HSEsol gives a 2D form of TiVS4 a theoretical energy gap of 0.00 eV.

DFT (LDA) gives EuGe2-type barium silicide (at a pressure of 4 GPa) a theoretical energy gap of 0.00 eV. Experimentally, BaSi2 (Pnma) at ambient pressure has a band gap of 1.24 eV (diffuse reflectance).

HSE06@PBE gives Ga5BP6 (Cm, no. 8) a theoretical energy gap of 1.87 eV.

DFT-PBE predicts that Li2HCl (R-3m, no. 166) (uniaxial strain ∥ [1-100]: +2%) has a theoretical energy gap of 3.86 eV.

DFT (LDA) gives TaNbO5 (Pmm2, no. 25) (under +2.4% shear between [100] and [010]) a theoretical energy gap of 1.93 eV.

LAK predicts that cadmium thiochromite thiospinel (non-spin-polarized) has a theoretical energy gap of 0.00 eV. Measurements on CdCr2S4 (spinel, Fd-3m) find an optical gap of 1.6 eV (298 K).

GW (G0W0@PBE) gives Cu2O (Pn-3m) (+1.6% biaxial strain in the (001) plane) a theoretical energy gap of 1.01 eV. In the lab, unstrained Cu2O (Pn-3m) shows a band gap of 2.1 eV (298 K).

DFT-PBE gives Pb4SnS5 (I4/mmm) (on the lattice of Pb4SnSe5) a theoretical energy gap of 0.47 eV. As measured, unstrained Pb0.8Sn0.2S (alloy, Pnma) has a band gap of 1.22 eV (295 K, diffuse reflectance).

DFT-PBEsol predicts that HfGeSi2O8 (I-4m2, no. 119) has a theoretical energy gap of 1.61 eV.

DFT-PBEsol gives Ge9Si7 (Pm, no. 6) (+2.4% (100) biaxial strain, out-of-plane dimension fixed) (remark: doubtful: the gap is so narrow that the bands may be crossed or inverted) a theoretical energy gap of 0.03 eV.

DFT-HSE06 predicts that Sc2Zn3Sb4 (P-43m) (at 1 GPa) has a theoretical energy gap of 1.16 eV.

HSE06@PBE predicts that SnMgS2 (P4mm, no. 99) has a theoretical energy gap of 1.23 eV.

DFT-PBEsol predicts that Cd6S5Te (P3m1, no. 156) has a theoretical energy gap of 0.00 eV.

PBE+D3(BJ)+SOC gives Sn2SSe3 (P3m1, no. 156) a theoretical energy gap of 0.00 eV.

DFT-r2SCAN predicts that NbVO5 (Pmn21, no. 31) ([010] axis strained by -3%, remaining dimensions unchanged) has a theoretical energy gap of 1.87 eV.

PBEsol+D3(BJ) gives KBaF3 (Pm-3m) a theoretical energy gap of 4.39 eV.

RPBE gives BaPbTiSnO6 (I-4m2) a theoretical energy gap of 2.81 eV.

HSEsol predicts that PbH4 (Cmcm) has a theoretical energy gap of 0.00 eV.

DFT-PBEsol gives Sn2C3 (R3m, no. 160) a theoretical energy gap of 0.00 eV.

HSE06@PBE gives Li2TaNbO6 (R3, no. 146) (biaxial ε∥ = +0.75%, (0001) plane) a theoretical energy gap of 5.42 eV.

GW (G0W0@PBE) predicts that WMoTe4 (P-6m2, no. 187) (biaxial ε∥ = +1%, (0001) plane) has a theoretical energy gap of 1.04 eV.

vdW-DF-cx gives Zr10AlSi6Sn (P-31m, no. 162) a theoretical energy gap of 0.00 eV.

WC gives PtAg (P-6m2, no. 187) ([0001] axis strained by +2.25%, remaining dimensions unchanged) a theoretical energy gap of 0.00 eV.

GW (G0W0@PBE) predicts that SnGe3SSe3 (Pm, no. 6) ([010] axis strained by +3.6%, remaining dimensions unchanged) has a theoretical energy gap of 1.14 eV.

DFT-PBEsol predicts that Ni4P3S5 (R3, no. 146) has a theoretical energy gap of 0.00 eV.

revPBE+D3(BJ) gives InAl3N4 (P3m1, no. 156) a theoretical energy gap of 1.39 eV.

DFT-r2SCAN gives a 2D form of Sn2CO2 a theoretical energy gap of 1.37 eV.

HSE06@PBE predicts that Na2LaYO4 (C2/m) (-1% uniaxial strain along [100]) has a theoretical energy gap of 5.56 eV.

DFT-PBE gives Co2ZrSi2 (I4/mmm) (+2% biaxial strain in the (001) plane) a theoretical energy gap of 0.00 eV.

DFT-PBE predicts that BAl7N8 (P3m1, no. 156) has a theoretical energy gap of 4.07 eV.

DFT-PBE gives Mg2Zn3O5 (Cm, no. 8) a theoretical energy gap of 1.68 eV. In experiments on Zn0.6Mg0.4O (alloy, wurtzite, P63mc), the optical gap is 4.35 eV (film, 298 K, direct-gap plot, excitonic edge, barrier layer, optical transmittance).

HSE06@PBE predicts that RbKTe3 (Cmc21) has a theoretical energy gap of 1.08 eV.